Calculated properties

Formula  Symmetry  Method  Result  experiment
CsCO2N4  P-1, No. 2  HSE06  calculated least direct gap 2.69 eV  -
α-SrCN2  Pnma  r2SCAN  volume 16.7 Å³/atom  SrCN2 (R-3m): volume 17.12 Å³/atom (293 K, diffraction)